ZnNi₁₇Se₂O₂₄ in R-3m, rhombohedral, temperature: 300
functional: Boltzmann equation in PET-OMat, on a structure that the potential relaxed and DFT didn't
wave-like tunneling fraction of κL at 300 K from the Boltzmann transport equation with a machine learning potential: 7.97 %
4ph share of the total scattering rate of heat-carrying phonons at 300 K (phonon BTE with an ML potential): 2.6 %
phonon MFP at 50% of cumulative κL at 300 K from the Boltzmann transport equation with an MLIP: 52.5 nm
phonon thermal conductivity along a at 300 K from the BTE with MLIP force constants: 6.98 W/m-K
lattice thermal conductivity κb at 300 K from BTE calculations with an ML potential: 6.98 W/m-K
c-axis κ_lat at 300 K from Boltzmann transport with a machine-learned force field: 3.61 W/m-K

CdTe₂ in Pa-3, cubic, temperature: 300
functional: Boltzmann equation in PET-OMAD, on a structure that the potential relaxed and DFT didn't
wave-like tunneling fraction of κL at 300 K from the Boltzmann transport equation with a machine learning potential: 18.63 %
4ph share of the total scattering rate of heat-carrying phonons at 300 K (phonon BTE with an ML potential): 9.8 %
phonon MFP at 50% of cumulative κL at 300 K from the Boltzmann transport equation with an MLIP: 15.7 nm
phonon thermal conductivity along a at 300 K from the BTE with MLIP force constants: 0.88 W/m-K
lattice thermal conductivity κb at 300 K from BTE calculations with an ML potential: 0.88 W/m-K
c-axis κ_lat at 300 K from Boltzmann transport with a machine-learned force field: 0.88 W/m-K

AuSbTe in C2/c, monoclinic, temperature: 300
functional: Boltzmann equation in PET-MAD, on a structure that the potential relaxed and DFT didn't
wave-like tunneling fraction of κL at 300 K from the Boltzmann transport equation with a machine learning potential: 5.06 %
4ph share of the total scattering rate of heat-carrying phonons at 300 K (phonon BTE with an ML potential): 16.7 %
phonon MFP at 50% of cumulative κL at 300 K from the Boltzmann transport equation with an MLIP: 22.4 nm
phonon thermal conductivity along a at 300 K from the BTE with MLIP force constants: 1.66 W/m-K
lattice thermal conductivity κb at 300 K from BTE calculations with an ML potential: 0.62 W/m-K
c-axis κ_lat at 300 K from Boltzmann transport with a machine-learned force field: 1.86 W/m-K

indium tribromide (InBr₃) in P-3, trigonal, temperature: 300
functional: Boltzmann equation in PET-MAD, on a structure that the potential relaxed and DFT didn't
wave-like tunneling fraction of κL at 300 K from the Boltzmann transport equation with a machine learning potential: 42.61 %
4ph share of the total scattering rate of heat-carrying phonons at 300 K (phonon BTE with an ML potential): 8.5 %
phonon MFP at 50% of cumulative κL at 300 K from the Boltzmann transport equation with an MLIP: 19.2 nm
phonon thermal conductivity along a at 300 K from the BTE with MLIP force constants: 0.62 W/m-K
lattice thermal conductivity κb at 300 K from BTE calculations with an ML potential: 0.62 W/m-K
c-axis κ_lat at 300 K from Boltzmann transport with a machine-learned force field: 0.74 W/m-K

ZnGa2O4 in Fd-3m, temperature: 300
functional: Boltzmann equation in PET-MAD, on a structure that the potential relaxed and DFT didn't
wave-like tunneling fraction of κL at 300 K from the Boltzmann transport equation with a machine learning potential: 3.67 %
4ph share of the total scattering rate of heat-carrying phonons at 300 K (phonon BTE with an ML potential): 3.1 %
phonon MFP at 50% of cumulative κL at 300 K from the Boltzmann transport equation with an MLIP: 115.7 nm
phonon thermal conductivity along a at 300 K from the BTE with MLIP force constants: 21.23 W/m-K
lattice thermal conductivity κb at 300 K from BTE calculations with an ML potential: 21.23 W/m-K
c-axis κ_lat at 300 K from Boltzmann transport with a machine-learned force field: 21.23 W/m-K
measured: thermal conductivity = 22.9 W/(m K) (single crystal, 295 K, 2-omega method)

2H-YCuO₂, temperature: 300
functional: Boltzmann equation in PET-MAD, on a structure that the potential relaxed and DFT didn't
wave-like tunneling fraction of κL at 300 K from the Boltzmann transport equation with a machine learning potential: 0.45 %
4ph share of the total scattering rate of heat-carrying phonons at 300 K (phonon BTE with an ML potential): 10.6 %
phonon MFP at 50% of cumulative κL at 300 K from the Boltzmann transport equation with an MLIP: 182.3 nm
phonon thermal conductivity along a at 300 K from the BTE with MLIP force constants: 20.85 W/m-K
lattice thermal conductivity κb at 300 K from BTE calculations with an ML potential: 20.85 W/m-K
c-axis κ_lat at 300 K from Boltzmann transport with a machine-learned force field: 27.57 W/m-K

HgGe₄O₂N₄ in P-6, hexagonal, temperature: 300
functional: Boltzmann equation in PET-MAD, on a structure that the potential relaxed and DFT didn't
wave-like tunneling fraction of κL at 300 K from the Boltzmann transport equation with a machine learning potential: 6.52 %
4ph share of the total scattering rate of heat-carrying phonons at 300 K (phonon BTE with an ML potential): 11.1 %
phonon MFP at 50% of cumulative κL at 300 K from the Boltzmann transport equation with an MLIP: 19.6 nm
phonon thermal conductivity along a at 300 K from the BTE with MLIP force constants: 2.07 W/m-K
lattice thermal conductivity κb at 300 K from BTE calculations with an ML potential: 2.07 W/m-K
c-axis κ_lat at 300 K from Boltzmann transport with a machine-learned force field: 20.91 W/m-K

MgZn3N2I2 in Pbca, temperature: 300
functional: Boltzmann equation in PET-MAD, on a structure that the potential relaxed and DFT didn't
wave-like tunneling fraction of κL at 300 K from the Boltzmann transport equation with a machine learning potential: 40.83 %
4ph share of the total scattering rate of heat-carrying phonons at 300 K (phonon BTE with an ML potential): 18.3 %
phonon MFP at 50% of cumulative κL at 300 K from the Boltzmann transport equation with an MLIP: 2.7 nm
phonon thermal conductivity along a at 300 K from the BTE with MLIP force constants: 1.27 W/m-K
lattice thermal conductivity κb at 300 K from BTE calculations with an ML potential: 0.86 W/m-K
c-axis κ_lat at 300 K from Boltzmann transport with a machine-learned force field: 0.67 W/m-K

BeAlAsTe in R3m, rhombohedral, temperature: 300
functional: Boltzmann equation in PET-MAD, on a structure that the potential relaxed and DFT didn't
wave-like tunneling fraction of κL at 300 K from the Boltzmann transport equation with a machine learning potential: 0.21 %
4ph share of the total scattering rate of heat-carrying phonons at 300 K (phonon BTE with an ML potential): 10.9 %
phonon MFP at 50% of cumulative κL at 300 K from the Boltzmann transport equation with an MLIP: 184.4 nm
phonon thermal conductivity along a at 300 K from the BTE with MLIP force constants: 57.53 W/m-K
lattice thermal conductivity κb at 300 K from BTE calculations with an ML potential: 57.53 W/m-K
c-axis κ_lat at 300 K from Boltzmann transport with a machine-learned force field: 46.38 W/m-K

Mg₃SeS₂ in Imm2, orthorhombic, temperature: 300
functional: Boltzmann equation in PET-MAD, on a structure that the potential relaxed and DFT didn't
wave-like tunneling fraction of κL at 300 K from the Boltzmann transport equation with a machine learning potential: 0.62 %
4ph share of the total scattering rate of heat-carrying phonons at 300 K (phonon BTE with an ML potential): 8.3 %
phonon MFP at 50% of cumulative κL at 300 K from the Boltzmann transport equation with an MLIP: 80.5 nm
phonon thermal conductivity along a at 300 K from the BTE with MLIP force constants: 22.19 W/m-K
lattice thermal conductivity κb at 300 K from BTE calculations with an ML potential: 15.10 W/m-K
c-axis κ_lat at 300 K from Boltzmann transport with a machine-learned force field: 15.69 W/m-K

BeSnP₂ in P-4m2, tetragonal, temperature: 300
functional: Boltzmann equation in PET-MAD, on a structure that the potential relaxed and DFT didn't
wave-like tunneling fraction of κL at 300 K from the Boltzmann transport equation with a machine learning potential: 0.13 %
4ph share of the total scattering rate of heat-carrying phonons at 300 K (phonon BTE with an ML potential): 6.7 %
phonon MFP at 50% of cumulative κL at 300 K from the Boltzmann transport equation with an MLIP: 189.8 nm
phonon thermal conductivity along a at 300 K from the BTE with MLIP force constants: 51.08 W/m-K
lattice thermal conductivity κb at 300 K from BTE calculations with an ML potential: 51.08 W/m-K
c-axis κ_lat at 300 K from Boltzmann transport with a machine-learned force field: 29.96 W/m-K

BaHfSe₃ in Pnma, orthorhombic, temperature: 300
functional: Boltzmann equation in PET-MAD, on a structure that the potential relaxed and DFT didn't
wave-like tunneling fraction of κL at 300 K from the Boltzmann transport equation with a machine learning potential: 7.88 %
4ph share of the total scattering rate of heat-carrying phonons at 300 K (phonon BTE with an ML potential): 5.5 %
phonon MFP at 50% of cumulative κL at 300 K from the Boltzmann transport equation with an MLIP: 20.0 nm
phonon thermal conductivity along a at 300 K from the BTE with MLIP force constants: 1.33 W/m-K
lattice thermal conductivity κb at 300 K from BTE calculations with an ML potential: 2.80 W/m-K
c-axis κ_lat at 300 K from Boltzmann transport with a machine-learned force field: 1.19 W/m-K

ZnTiN2 in P-4m2, temperature: 300, grain: 20
functional: Boltzmann equation in PET-MAD, on a structure that the potential relaxed and DFT didn't
wave-like tunneling fraction of κL at 300 K from the Boltzmann transport equation with a machine learning potential: 0.36 %
4ph share of the total scattering rate of heat-carrying phonons at 300 K (phonon BTE with an ML potential): 4.6 %
phonon MFP at 50% of cumulative κL at 300 K from the Boltzmann transport equation with an MLIP: 131.4 nm
phonon thermal conductivity along a at 300 K from the BTE with MLIP force constants: 47.71 W/m-K
lattice thermal conductivity κb at 300 K from BTE calculations with an ML potential: 47.71 W/m-K
c-axis κ_lat at 300 K from Boltzmann transport with a machine-learned force field: 33.38 W/m-K

CuIrO₂ in R-3m, rhombohedral, temperature: 300
functional: Boltzmann equation in PET-MAD, on a structure that the potential relaxed and DFT didn't
wave-like tunneling fraction of κL at 300 K from the Boltzmann transport equation with a machine learning potential: 0.66 %
4ph share of the total scattering rate of heat-carrying phonons at 300 K (phonon BTE with an ML potential): 19.5 %
phonon MFP at 50% of cumulative κL at 300 K from the Boltzmann transport equation with an MLIP: 36.6 nm
phonon thermal conductivity along a at 300 K from the BTE with MLIP force constants: 20.53 W/m-K
lattice thermal conductivity κb at 300 K from BTE calculations with an ML potential: 20.53 W/m-K
c-axis κ_lat at 300 K from Boltzmann transport with a machine-learned force field: 19.48 W/m-K

Ag2MgSiTe4 in Pmn21, temperature: 300
functional: Boltzmann equation in PET-MAD, on a structure that the potential relaxed and DFT didn't
wave-like tunneling fraction of κL at 300 K from the Boltzmann transport equation with a machine learning potential: 7.69 %
4ph share of the total scattering rate of heat-carrying phonons at 300 K (phonon BTE with an ML potential): 15.7 %
phonon MFP at 50% of cumulative κL at 300 K from the Boltzmann transport equation with an MLIP: 52.2 nm
phonon thermal conductivity along a at 300 K from the BTE with MLIP force constants: 1.09 W/m-K
lattice thermal conductivity κb at 300 K from BTE calculations with an ML potential: 1.02 W/m-K
c-axis κ_lat at 300 K from Boltzmann transport with a machine-learned force field: 1.18 W/m-K

RbSbAs in C2/m, temperature: 300
functional: Boltzmann equation in PET-MAD, on a structure that the potential relaxed and DFT didn't
wave-like tunneling fraction of κL at 300 K from the Boltzmann transport equation with a machine learning potential: 6.00 %
4ph share of the total scattering rate of heat-carrying phonons at 300 K (phonon BTE with an ML potential): 19.0 %
phonon MFP at 50% of cumulative κL at 300 K from the Boltzmann transport equation with an MLIP: 8.5 nm
phonon thermal conductivity along a at 300 K from the BTE with MLIP force constants: 0.63 W/m-K
lattice thermal conductivity κb at 300 K from BTE calculations with an ML potential: 1.99 W/m-K
c-axis κ_lat at 300 K from Boltzmann transport with a machine-learned force field: 0.68 W/m-K

RbMo₂F₇ in I4/mmm, tetragonal, temperature: 300
functional: Boltzmann equation in PET-MAD, on a structure that the potential relaxed and DFT didn't
wave-like tunneling fraction of κL at 300 K from the Boltzmann transport equation with a machine learning potential: 7.81 %
4ph share of the total scattering rate of heat-carrying phonons at 300 K (phonon BTE with an ML potential): 13.0 %
phonon MFP at 50% of cumulative κL at 300 K from the Boltzmann transport equation with an MLIP: 11.4 nm
phonon thermal conductivity along a at 300 K from the BTE with MLIP force constants: 3.86 W/m-K
lattice thermal conductivity κb at 300 K from BTE calculations with an ML potential: 3.86 W/m-K
c-axis κ_lat at 300 K from Boltzmann transport with a machine-learned force field: 1.05 W/m-K

CuAl₂Si₂As₅ in C2, monoclinic, temperature: 300
functional: Boltzmann equation in PET-MAD, on a structure that the potential relaxed and DFT didn't
wave-like tunneling fraction of κL at 300 K from the Boltzmann transport equation with a machine learning potential: 0.51 %
4ph share of the total scattering rate of heat-carrying phonons at 300 K (phonon BTE with an ML potential): 9.6 %
phonon MFP at 50% of cumulative κL at 300 K from the Boltzmann transport equation with an MLIP: 275.9 nm
phonon thermal conductivity along a at 300 K from the BTE with MLIP force constants: 21.63 W/m-K
lattice thermal conductivity κb at 300 K from BTE calculations with an ML potential: 19.50 W/m-K
c-axis κ_lat at 300 K from Boltzmann transport with a machine-learned force field: 21.86 W/m-K

Ba3MoN4 in Pbca, temperature: 300
functional: Boltzmann equation in PET-MAD, on a structure that the potential relaxed and DFT didn't
wave-like tunneling fraction of κL at 300 K from the Boltzmann transport equation with a machine learning potential: 24.25 %
4ph share of the total scattering rate of heat-carrying phonons at 300 K (phonon BTE with an ML potential): 6.5 %
phonon MFP at 50% of cumulative κL at 300 K from the Boltzmann transport equation with an MLIP: 22.2 nm
phonon thermal conductivity along a at 300 K from the BTE with MLIP force constants: 0.76 W/m-K
lattice thermal conductivity κb at 300 K from BTE calculations with an ML potential: 1.14 W/m-K
c-axis κ_lat at 300 K from Boltzmann transport with a machine-learned force field: 1.34 W/m-K

TiGe3O8 in Cmmm, temperature: 300
functional: Boltzmann equation in PET-MAD, on a structure that the potential relaxed and DFT didn't
wave-like tunneling fraction of κL at 300 K from the Boltzmann transport equation with a machine learning potential: 2.22 %
4ph share of the total scattering rate of heat-carrying phonons at 300 K (phonon BTE with an ML potential): 3.2 %
phonon MFP at 50% of cumulative κL at 300 K from the Boltzmann transport equation with an MLIP: 44.9 nm
phonon thermal conductivity along a at 300 K from the BTE with MLIP force constants: 21.56 W/m-K
lattice thermal conductivity κb at 300 K from BTE calculations with an ML potential: 22.90 W/m-K
c-axis κ_lat at 300 K from Boltzmann transport with a machine-learned force field: 31.60 W/m-K

Ag₂MgSnSe₄ in I-4, tetragonal, temperature: 300
functional: Boltzmann equation in PET-MAD, on a structure that the potential relaxed and DFT didn't
wave-like tunneling fraction of κL at 300 K from the Boltzmann transport equation with a machine learning potential: 20.51 %
4ph share of the total scattering rate of heat-carrying phonons at 300 K (phonon BTE with an ML potential): 30.7 %
phonon MFP at 50% of cumulative κL at 300 K from the Boltzmann transport equation with an MLIP: 11.5 nm
phonon thermal conductivity along a at 300 K from the BTE with MLIP force constants: 0.60 W/m-K
lattice thermal conductivity κb at 300 K from BTE calculations with an ML potential: 0.60 W/m-K
c-axis κ_lat at 300 K from Boltzmann transport with a machine-learned force field: 0.49 W/m-K

ordered Mg₀.₅Zn₀.₅O in P-4m2, tetragonal, temperature: 300
functional: Boltzmann equation in PET-MAD, on a structure that the potential relaxed and DFT didn't
wave-like tunneling fraction of κL at 300 K from the Boltzmann transport equation with a machine learning potential: 0.34 %
4ph share of the total scattering rate of heat-carrying phonons at 300 K (phonon BTE with an ML potential): 5.8 %
phonon MFP at 50% of cumulative κL at 300 K from the Boltzmann transport equation with an MLIP: 77.4 nm
phonon thermal conductivity along a at 300 K from the BTE with MLIP force constants: 43.98 W/m-K
lattice thermal conductivity κb at 300 K from BTE calculations with an ML potential: 43.98 W/m-K
c-axis κ_lat at 300 K from Boltzmann transport with a machine-learned force field: 31.86 W/m-K

LaCuO₂ in R-3m, rhombohedral, temperature: 300, grain: 50
functional: Boltzmann equation in PET-MAD, on a structure that the potential relaxed and DFT didn't
wave-like tunneling fraction of κL at 300 K from the Boltzmann transport equation with a machine learning potential: 0.83 %
4ph share of the total scattering rate of heat-carrying phonons at 300 K (phonon BTE with an ML potential): 18.7 %
phonon MFP at 50% of cumulative κL at 300 K from the Boltzmann transport equation with an MLIP: 179.3 nm
phonon thermal conductivity along a at 300 K from the BTE with MLIP force constants: 14.17 W/m-K
lattice thermal conductivity κb at 300 K from BTE calculations with an ML potential: 14.17 W/m-K
c-axis κ_lat at 300 K from Boltzmann transport with a machine-learned force field: 16.30 W/m-K

Cs₂KGaS₃ in C2/m, monoclinic, temperature: 300
functional: Boltzmann equation in PET-MAD, on a structure that the potential relaxed and DFT didn't
wave-like tunneling fraction of κL at 300 K from the Boltzmann transport equation with a machine learning potential: 16.21 %
4ph share of the total scattering rate of heat-carrying phonons at 300 K (phonon BTE with an ML potential): 8.9 %
phonon MFP at 50% of cumulative κL at 300 K from the Boltzmann transport equation with an MLIP: 17.7 nm
phonon thermal conductivity along a at 300 K from the BTE with MLIP force constants: 0.81 W/m-K
lattice thermal conductivity κb at 300 K from BTE calculations with an ML potential: 0.60 W/m-K
c-axis κ_lat at 300 K from Boltzmann transport with a machine-learned force field: 0.78 W/m-K

YNb3O6 in P6322, temperature: 300
functional: Boltzmann equation in PET-MAD, on a structure that the potential relaxed and DFT didn't
wave-like tunneling fraction of κL at 300 K from the Boltzmann transport equation with a machine learning potential: 1.68 %
4ph share of the total scattering rate of heat-carrying phonons at 300 K (phonon BTE with an ML potential): 4.4 %
phonon MFP at 50% of cumulative κL at 300 K from the Boltzmann transport equation with an MLIP: 54.7 nm
phonon thermal conductivity along a at 300 K from the BTE with MLIP force constants: 27.44 W/m-K
lattice thermal conductivity κb at 300 K from BTE calculations with an ML potential: 27.44 W/m-K
c-axis κ_lat at 300 K from Boltzmann transport with a machine-learned force field: 13.25 W/m-K

LiScPt2Be8 in R3m, temperature: 300
functional: Boltzmann equation in PET-MAD, on a structure that the potential relaxed and DFT didn't
wave-like tunneling fraction of κL at 300 K from the Boltzmann transport equation with a machine learning potential: 3.45 %
4ph share of the total scattering rate of heat-carrying phonons at 300 K (phonon BTE with an ML potential): 9.8 %
phonon MFP at 50% of cumulative κL at 300 K from the Boltzmann transport equation with an MLIP: 110.4 nm
phonon thermal conductivity along a at 300 K from the BTE with MLIP force constants: 9.48 W/m-K
lattice thermal conductivity κb at 300 K from BTE calculations with an ML potential: 9.48 W/m-K
c-axis κ_lat at 300 K from Boltzmann transport with a machine-learned force field: 7.46 W/m-K

HfNb₃O₆ in R-3, rhombohedral, temperature: 300, grain: 50
functional: Boltzmann equation in PET-MAD, on a structure that the potential relaxed and DFT didn't
wave-like tunneling fraction of κL at 300 K from the Boltzmann transport equation with a machine learning potential: 2.48 %
4ph share of the total scattering rate of heat-carrying phonons at 300 K (phonon BTE with an ML potential): 3.3 %
phonon MFP at 50% of cumulative κL at 300 K from the Boltzmann transport equation with an MLIP: 90.4 nm
phonon thermal conductivity along a at 300 K from the BTE with MLIP force constants: 7.30 W/m-K
lattice thermal conductivity κb at 300 K from BTE calculations with an ML potential: 7.30 W/m-K
c-axis κ_lat at 300 K from Boltzmann transport with a machine-learned force field: 9.58 W/m-K

CsCdSb in P4/nmm, tetragonal, temperature: 300
functional: Boltzmann equation in PET-MAD, on a structure that the potential relaxed and DFT didn't
wave-like tunneling fraction of κL at 300 K from the Boltzmann transport equation with a machine learning potential: 6.59 %
4ph share of the total scattering rate of heat-carrying phonons at 300 K (phonon BTE with an ML potential): 10.4 %
phonon MFP at 50% of cumulative κL at 300 K from the Boltzmann transport equation with an MLIP: 20.4 nm
phonon thermal conductivity along a at 300 K from the BTE with MLIP force constants: 1.39 W/m-K
lattice thermal conductivity κb at 300 K from BTE calculations with an ML potential: 1.39 W/m-K
c-axis κ_lat at 300 K from Boltzmann transport with a machine-learned force field: 0.49 W/m-K

K₂LiAsO₃ in C2/m, monoclinic, temperature: 300
functional: Boltzmann equation in PET-MAD, on a structure that the potential relaxed and DFT didn't
wave-like tunneling fraction of κL at 300 K from the Boltzmann transport equation with a machine learning potential: 26.00 %
4ph share of the total scattering rate of heat-carrying phonons at 300 K (phonon BTE with an ML potential): 21.0 %
phonon MFP at 50% of cumulative κL at 300 K from the Boltzmann transport equation with an MLIP: 8.1 nm
phonon thermal conductivity along a at 300 K from the BTE with MLIP force constants: 1.63 W/m-K
lattice thermal conductivity κb at 300 K from BTE calculations with an ML potential: 1.30 W/m-K
c-axis κ_lat at 300 K from Boltzmann transport with a machine-learned force field: 1.02 W/m-K

Ag₂Pb₂Hg₂O₅ in Pnna, orthorhombic, temperature: 300
functional: Boltzmann equation in PET-MAD, on a structure that the potential relaxed and DFT didn't
wave-like tunneling fraction of κL at 300 K from the Boltzmann transport equation with a machine learning potential: 24.62 %
4ph share of the total scattering rate of heat-carrying phonons at 300 K (phonon BTE with an ML potential): 7.8 %
phonon MFP at 50% of cumulative κL at 300 K from the Boltzmann transport equation with an MLIP: 12.5 nm
phonon thermal conductivity along a at 300 K from the BTE with MLIP force constants: 1.06 W/m-K
lattice thermal conductivity κb at 300 K from BTE calculations with an ML potential: 1.08 W/m-K
c-axis κ_lat at 300 K from Boltzmann transport with a machine-learned force field: 0.55 W/m-K

calcite-type aluminium orthoborate, temperature: 300, grain: 20
functional: Boltzmann equation in PET-MAD, on a structure that the potential relaxed and DFT didn't
wave-like tunneling fraction of κL at 300 K from the Boltzmann transport equation with a machine learning potential: 1.27 %
4ph share of the total scattering rate of heat-carrying phonons at 300 K (phonon BTE with an ML potential): 3.4 %
phonon MFP at 50% of cumulative κL at 300 K from the Boltzmann transport equation with an MLIP: 36.4 nm
phonon thermal conductivity along a at 300 K from the BTE with MLIP force constants: 41.03 W/m-K
lattice thermal conductivity κb at 300 K from BTE calculations with an ML potential: 41.03 W/m-K
c-axis κ_lat at 300 K from Boltzmann transport with a machine-learned force field: 39.82 W/m-K

magnesium monoxide (MgO) in P6₃/mmc, hexagonal, temperature: 300
functional: Boltzmann equation in PET-MAD, on a structure that the potential relaxed and DFT didn't
wave-like tunneling fraction of κL at 300 K from the Boltzmann transport equation with a machine learning potential: 0.30 %
4ph share of the total scattering rate of heat-carrying phonons at 300 K (phonon BTE with an ML potential): 5.8 %
phonon MFP at 50% of cumulative κL at 300 K from the Boltzmann transport equation with an MLIP: 90.7 nm
phonon thermal conductivity along a at 300 K from the BTE with MLIP force constants: 60.59 W/m-K
lattice thermal conductivity κb at 300 K from BTE calculations with an ML potential: 60.59 W/m-K
c-axis κ_lat at 300 K from Boltzmann transport with a machine-learned force field: 133.91 W/m-K
measured: MgO (Fm-3m): thermal conductivity = 52 W/(m K) (300 K, handbook value); MgO (cubic, Fm-3m): thermal conductivity = 36 W/(m K)